{"formula": "wulfenite (PbMoO₄)", "sg": "I4₁/a", "case": "structure from r2SCAN relaxation", "xc": "r2SCAN with independent particles and HSE06's gap, where absorption reaches 1 per μm", "remark": "by direct transitions alone, 0.14 eV above the indirect gap", "computed optical bandgap (E_g^opt) [eV]": 3.89}
{"formula": "Rb₃Sb₂Br₉", "sg": "P3̄m1", "case": "cell and ions relaxed in r2SCAN+rVV10", "expt.": "optical gap 2.48 eV (at an unstated temperature)", "xc": "G0W0 and the Wannier-Mott model, for the lowest exciton, which may be dark or indirect", "remark": "with the binding by the Wannier–Mott model", "computed optical bandgap (E_g^opt) [eV]": 2.94}
{"formula": "orthorhombic SrPbO₃", "case": "structure from r2SCAN relaxation", "expt.": "band gap 1.76 eV (optical)", "xc": "G0W0 and the Wannier-Mott model, for the lowest exciton, which may be dark or indirect", "remark": "with the binding by the Wannier–Mott model", "computed optical bandgap (E_g^opt) [eV]": 1.42}
{"formula": "wurtzite ZnO", "case": "structure from r2SCAN relaxation", "expt.": "band gap 3.37 eV (powder, 10 K, photoluminescence)", "xc": "r2SCAN with independent particles and HSE06's gap, where absorption reaches 1 per μm", "computed optical bandgap (E_g^opt) [eV]": 2.55}
{"formula": "rocksalt AgBr", "case": "structure from r2SCAN relaxation", "expt.": "band gap 2.5 eV (powder, UV-vis diffuse reflectance)", "xc": "r2SCAN with independent particles and G0W0's gap, where absorption reaches 1 per μm", "remark": "by direct transitions alone, 1.82 eV above the indirect gap", "computed optical bandgap (E_g^opt) [eV]": 4.10}
{"formula": "defect chalcopyrite HgGa₂S₄", "case": "structure from r2SCAN relaxation", "expt.": "band gap 2.84 eV", "xc": "r2SCAN with independent particles and HSE06's gap, where absorption reaches 1 per μm", "computed optical bandgap (E_g^opt) [eV]": 2.69}
{"formula": "chalcopyrite AgInS₂", "sg": "I4̄2d", "case": "structure from r2SCAN relaxation", "expt.": "band gap 1.87 eV (chalcopyrite, 300 K)", "xc": "r2SCAN with independent particles and HSE06's gap, where absorption reaches 1 per μm", "computed optical bandgap (E_g^opt) [eV]": 1.58}
{"formula": "antiferroelectric orthorhombic NaNbO₃", "sg": "Pbcm", "case": "structure from r2SCAN relaxation", "expt.": "band gap 3.48 eV", "xc": "G0W0 and the Bethe-Salpeter equation, for the lowest exciton, which may be dark or indirect", "computed optical bandgap (E_g^opt) [eV]": 3.68}
{"formula": "cubic Mg₂Ge", "case": "structure from r2SCAN relaxation", "expt.": "band gap 0.53 eV (300 K, indirect)", "xc": "G0W0 and the Wannier-Mott model, for the lowest exciton, which may be dark or indirect", "remark": "estimated for the indirect exciton, with the direct one at 1.91 eV, and with the binding by the Wannier–Mott model", "computed optical bandgap (E_g^opt) [eV]": 0.75}
{"formula": "X2 phase Y₂SiO₅", "case": "structure from r2SCAN relaxation", "expt.": "optical gap 6.69 eV (8 K)", "xc": "r2SCAN with independent particles and G0W0's gap, where absorption reaches 1 per μm", "computed optical bandgap (E_g^opt) [eV]": 7.47}
{"formula": "Ba₃P₃O₁₀Cl", "sg": "Pca2₁", "case": "structure from r2SCAN relaxation", "xc": "r2SCAN with independent particles and HSE06's gap, where absorption reaches 1 per μm", "computed optical bandgap (E_g^opt) [eV]": 7.68}
{"formula": "cubic BaSnO₃", "sg": "Pm3̄m", "case": "structure from r2SCAN relaxation", "expt.": "band gap 3.1 eV (perovskite)", "xc": "r2SCAN with independent particles and HSE06's gap, where absorption reaches 1 per μm", "remark": "by direct transitions alone, 0.46 eV above the indirect gap", "computed optical bandgap (E_g^opt) [eV]": 2.97}
{"formula": "tetragonal TlInSe2", "sg": "I4/mcm", "case": "on the r2SCAN+rVV10 structure", "expt.": "band gap 1.21 eV (single crystal, indirect)", "xc": "r2SCAN+rVV10 with independent particles and HSE06's gap, where absorption reaches 1 per μm", "computed optical bandgap (E_g^opt) [eV]": 2.26}
{"formula": "BiPS₄", "sg": "Ibca", "case": "cell and ions relaxed in r2SCAN+rVV10", "xc": "G0W0 and the Wannier-Mott model, for the lowest exciton, which may be dark or indirect", "remark": "with the binding by the Wannier–Mott model", "computed optical bandgap (E_g^opt) [eV]": 2.41}
{"formula": "tetragonal TlS", "sg": "I4/mcm", "case": "cell and ions relaxed in r2SCAN+rVV10", "expt.": "band gap 1.1 eV (single crystal)", "xc": "G0W0 and the Wannier-Mott model, for the lowest exciton, which may be dark or indirect", "remark": "estimated for the indirect exciton, with the direct one at 1.79 eV, and with the binding by the Wannier–Mott model", "computed optical bandgap (E_g^opt) [eV]": 1.30}
{"formula": "spinel HgCr₂S₄", "case": "structure from r2SCAN relaxation", "expt.": "optical gap 1.4 eV (optical absorption edge)", "xc": "r2SCAN with independent particles and HSE06's gap, where absorption reaches 1 per μm", "remark": "by direct transitions alone, 0.23 eV above the indirect gap", "computed optical bandgap (E_g^opt) [eV]": 1.24}